CaLaIrAu (Amm2) by DFT-PBEsol => volume 24 Å3/atom
Sc3FeS6 (R-3) by DFT-r2SCAN => magnetic moment per atom 0.5 Bohr magnetons per atom
LiTiPb2O6 (I4/m) by DFT-PBEsol => spectral reflectance at 589 nm 28.49 %, refractive index at 589 nm 1.710, extinction coefficient k at 589 nm 1.490, refractive index at 193 nm 2.060, extinction coefficient k at 193 nm 1.108
ordered Mg0.8Zn0.2S (R3m) by GW (G₀W₀@r²SCAN) => calculated band-gap energy 4.5 eV
FeCoPtNi (P2/m), -1% biaxial strain in the (100) plane by DFT-PBEsol => magnetic moment per atom 1.4 Bohr magnetons per atom; vs experimental value: unstrained Fe0.25Co0.25Ni0.25Pt0.25 (alloy, Fm-3m): saturation moment per atom = 1.456 μB (50 K, isothermal magnetization curve)
MgMnCoPt (F-43m), fixed MgMnRhPt cell by DFT-HSE06 => compression modulus 109 GPa
monoclinic Ga2S3 (Cc), +3.6% biaxial strain in the (001) plane by DFT-PBEsol => average in-plane stress (σ_xx + σ_yy)/2 (tensile > 0) 1.848 GPa
PdP2 (Pa-3) by DFT-PBEsol => arithmetic mean of the Voigt and Reuss shear moduli 94.91 GPa, aggregate Young's modulus Y (VRH) 238.2 GPa, elastic stiffness constant C11 347.3 GPa, elastic stiffness constant C12 69.36 GPa, elastic stiffness constant C44 73.20 GPa
LiIn2Se3I (Cm) by DFT-r2SCAN => ΔE_f -0.9 eV atom⁻¹
Co7Ni2Cu (P3m1), -1.2% uniaxial strain along [0001] by DFT-r2SCAN => avg. transverse strain ε_T 0.266 %
AgGaS2 (R-3m) by DFT-HSE06 => conduction-band effective mass 0.33 mₑ
Ti2Si5C7 (R3m), under biaxial strain of -1.5% in the (0001) plane by DFT-r2SCAN => out-of-plane strain normal to (0001) 0.589 %
rock-salt YSb by PET-MAD-S 1.6 (machine-learned potential) => arithmetic mean of the Voigt and Reuss shear moduli 35.92 GPa, aggregate Young's modulus Y (VRH) 89.47 GPa, elastic stiffness constant C11 141.7 GPa, elastic stiffness constant C12 16.98 GPa, elastic stiffness constant C44 24.41 GPa, ν_VRH 0.245
Mn3Fe2Pd (P3m1) by DFT-PBEsol (remark: not the ground state; doubtful) => volume 11 Å3/atom
Sn2BiScSe2S3 (Cm) by DFT-HSE06 => cell parameter a 12.94 Å, unit cell dimension b 5.724 Å, c-axis length 9.247 Å, mass density 5.083 g/cm³, mean nearest-neighbor separation 2.621 Å, conventional-cell β 134.7 °
C14H18Ag2Cl4P2 (C2/m) by HSE06+D3(BJ) => calculated band-gap energy 0.9 eV
V3Se4 (P-1), +1.5% uniaxial deformation along [100] by DFT-PBEsol => density of states within about 0.4 eV of the Fermi energy 0.625 states/eV per atom, max. atomic spin moment m_s 1.594 μ_B, E_strain 1.684 meV per atom, σ_uniaxial (tensile > 0) 2.103 GPa
Pd6CuAuIn2 (P-1), under biaxial strain of -1.6% in the (001) plane by DFT-r2SCAN => longest Cu bond length in the first coordination shell 2.962 Å, out-of-plane strain normal to (001) 1.437 %
NiGe4 (P3121) by DFT (LDA) => calculated band-gap energy 0.0 eV
TaTi2Se6 (C2/m), (001)-plane biaxial strain: -3.6%, cell clamped out of plane by BEEF-vdW => density of states within about 0.2 eV of the Fermi energy 0.443 states/eV per atom, E_strain 15.75 meV per atom, average in-plane stress (σ_xx + σ_yy)/2 (tensile > 0) -2.928 GPa
RbIrAsO6 (P312) by MACE-MPA-0 (machine-learned potential) => arithmetic mean of the Voigt and Reuss shear moduli 14.77 GPa, aggregate Young's modulus Y (VRH) 39.84 GPa, elastic stiffness constant C11 116.8 GPa, elastic stiffness constant C12 73.19 GPa, elastic stiffness constant C13 19.19 GPa, elastic stiffness constant C33 35.87 GPa
Cd5Hg2Te7 (R3m) by MACE-MPA-0 (machine-learned potential) => ΔE_f -0.4 eV atom⁻¹
CP2OSe2 (P212121) by MS1 => median optical transition energy 3.754 eV
ScAg3As2O8 (C2/m), under biaxial strain of +1.6% in the (100) plane by DFT-HSE06 => volume 14 Å3/atom